compound & symmetry & system & method & remark & result & experiment \\
\hline
cubic perovskite BaTiO$_3$ & - & relaxed at 4 GPa from Pm-3m & PBEsol & - & VRH shear modulus G 124.3 GPa; VRH Young's modulus 308.4 GPa; elastic stiffness constant C$_{11}$ 351.5 GPa; elastic stiffness constant C$_{12}$ 121.5 GPa; elastic stiffness constant C$_{44}$ 130.9 GPa & BaTiO3 (cubic, Pm-3m) at ambient pressure: Young's modulus 120 GPa (ceramic, above Tc), C11 214 GPa, C12 140 GPa, C44 119 GPa; BaTiO3 (tetragonal, P4mm) at ambient pressure: shear modulus 67 GPa (293 K, polycrystal average from single-crystal data) \\
V2SeS & Imm2 & - & PET-MAD-S 1.6 (machine-learned potential) & - & VRH shear modulus G 79.46 GPa; VRH Young's modulus 201.9 GPa; ν$_H$ 0.271; polycrystalline P-wave velocity 6.418 km s⁻¹; speed of sound (shear waves, polycrystal) 3.599 km s⁻¹; Debye temperature (elastic) 490.1 K & - \\
RhNi2Al3 & P-3m1 & - & SevenNet-l3i5 (machine-learned potential) & - & VRH shear modulus G 36.96 GPa; VRH Young's modulus 103.2 GPa; elastic stiffness constant C$_{11}$ 235.7 GPa; elastic stiffness constant C$_{12}$ 138.4 GPa; elastic stiffness constant C$_{13}$ 119.2 GPa; elastic stiffness constant C$_{33}$ 257.4 GPa & - \\
Cu & Fm-3m & - & MACE-MPA-0 (machine-learned potential) & - & VRH shear modulus G 45.76 GPa; VRH Young's modulus 122.9 GPa; elastic stiffness constant C$_{11}$ 157.6 GPa; elastic stiffness constant C$_{12}$ 117.4 GPa; elastic stiffness constant C$_{44}$ 78.57 GPa & shear modulus 46 GPa (fcc), Young's modulus 124 GPa (fcc), C11 168.4 GPa (cubic, single crystal, 298 K), C12 121 GPa (single crystal, 300 K), C44 75.1 GPa (A1, single crystal, 298 K, adiabatic) \\
Sn$_2$SSe & R-3m, No. 166 & - & PET-OMat-S (machine-learned potential) & - & VRH shear modulus G 22.76 GPa; VRH Young's modulus 59.39 GPa; elastic stiffness constant C$_{11}$ 81.29 GPa; elastic stiffness constant C$_{12}$ 29.21 GPa; elastic stiffness constant C$_{13}$ 42.56 GPa; elastic stiffness constant C$_{33}$ 64.34 GPa & - \\
GaAl$_2$As$_3$ & P3m1, No. 156 & at the lattice parameters of GaAl$_2$P$_3$ & SevenNet-0 (machine-learned potential) & - & VRH shear modulus G 24.14 GPa; VRH Young's modulus 67.23 GPa; elastic stiffness constant C$_{11}$ 141.6 GPa; elastic stiffness constant C$_{12}$ 88.13 GPa; elastic stiffness constant C$_{13}$ 83.17 GPa; elastic stiffness constant C$_{33}$ 148.4 GPa & - \\
Cr$_3$Fe$_3$GaBi & Pm, No. 6 & - & PET-OMat-S (machine-learned potential) & - & VRH shear modulus G 34.10 GPa; VRH Young's modulus 89.93 GPa & - \\
Cd$_3$SeTe$_2$ & I-4m2, No. 119 & - & PBE & - & VRH shear modulus G 12.86 GPa; VRH Young's modulus 34.83 GPa; elastic stiffness constant C$_{11}$ 60.63 GPa; elastic stiffness constant C$_{12}$ 23.53 GPa; elastic stiffness constant C$_{13}$ 34.78 GPa & - \\
CSi$_{15}$ & Amm2, No. 38 & - & PET-OMAD-S (machine-learned potential) & - & VRH shear modulus G 55.30 GPa; VRH Young's modulus 138.6 GPa & - \\
Sn$_2$CGe & P3m1, No. 156 & - & MACE-MPA-0 (machine-learned potential) & - & VRH shear modulus G 24.82 GPa; VRH Young's modulus 66.49 GPa; elastic stiffness constant C$_{11}$ 99.43 GPa; elastic stiffness constant C$_{12}$ 51.15 GPa; elastic stiffness constant C$_{13}$ 50.80 GPa; elastic stiffness constant C$_{33}$ 119.2 GPa & - \\
ReGe$_2$ & C2/m, No. 12 & - & PBEsol & - & VRH shear modulus G 104.3 GPa; VRH Young's modulus 260.9 GPa; ν$_H$ 0.251; polycrystalline P-wave velocity 5.203 km s⁻¹; speed of sound (shear waves, polycrystal) 3.001 km s⁻¹; Debye temperature (elastic) 395.0 K & - \\
CrMn$_5$GaGe & Amm2, No. 38 & - & MACE-MPA-0 (machine-learned potential) & doubtful: it relaxed to a cell whose proportions differ from the given one's by over 8% & VRH shear modulus G 61.91 GPa; VRH Young's modulus 154.6 GPa; ν$_H$ 0.249; polycrystalline P-wave velocity 4.837 km s⁻¹; speed of sound (shear waves, polycrystal) 2.798 km s⁻¹; Debye temperature (elastic) 400.4 K & - \\
B2 NiAl & Pm-3m & - & SevenNet-0 (machine-learned potential) & - & VRH shear modulus G 35.28 GPa; VRH Young's modulus 99.07 GPa; ν$_H$ 0.404; polycrystalline P-wave velocity 6.086 km s⁻¹; speed of sound (shear waves, polycrystal) 2.442 km s⁻¹; Debye temperature (elastic) 359.4 K & shear modulus 71.5 GPa (polycrystal, 295 K), Young's modulus 190 GPa, Poisson's ratio 0.313 (polycrystal, 295 K) \\
fluorite-type CoSi$_2$ & Fm-3m, No. 225 & - & GFN1-xTB (tight binding) & - & VRH shear modulus G 42.28 GPa; VRH Young's modulus 117.3 GPa; elastic stiffness constant C$_{11}$ 215.9 GPa; elastic stiffness constant C$_{12}$ 152.6 GPa; elastic stiffness constant C$_{44}$ 51.30 GPa; ν$_H$ 0.387 & Young's modulus 160 GPa, C11 225 GPa (single crystal, 298 K, ultrasonic), C12 138 GPa (single crystal, 298 K, ultrasonic), C44 84 GPa (single crystal, 298 K, ultrasonic) \\
NdB6 & Pm-3m & - & MACE-MPA-0 (machine-learned potential) & - & VRH shear modulus G 90.65 GPa; VRH Young's modulus 236.2 GPa; elastic stiffness constant C$_{11}$ 404.2 GPa; elastic stiffness constant C$_{12}$ 97.88 GPa; elastic stiffness constant C$_{44}$ 62.90 GPa & C11 469 GPa (single crystal, 200 K, ultrasonic), C12 73 GPa (single crystal, 200 K, ultrasonic), C44 59 GPa (single crystal, 200 K, ultrasonic) \\
ZrTi$_3$Ge$_4$Si$_4$ & C2, No. 5 & - & PET-MAD-S 1.6 (machine-learned potential) & - & VRH shear modulus G 83.13 GPa; VRH Young's modulus 200.9 GPa; ν$_H$ 0.208; polycrystalline P-wave velocity 6.306 km s⁻¹; speed of sound (shear waves, polycrystal) 3.828 km s⁻¹; Debye temperature (elastic) 504.5 K & - \\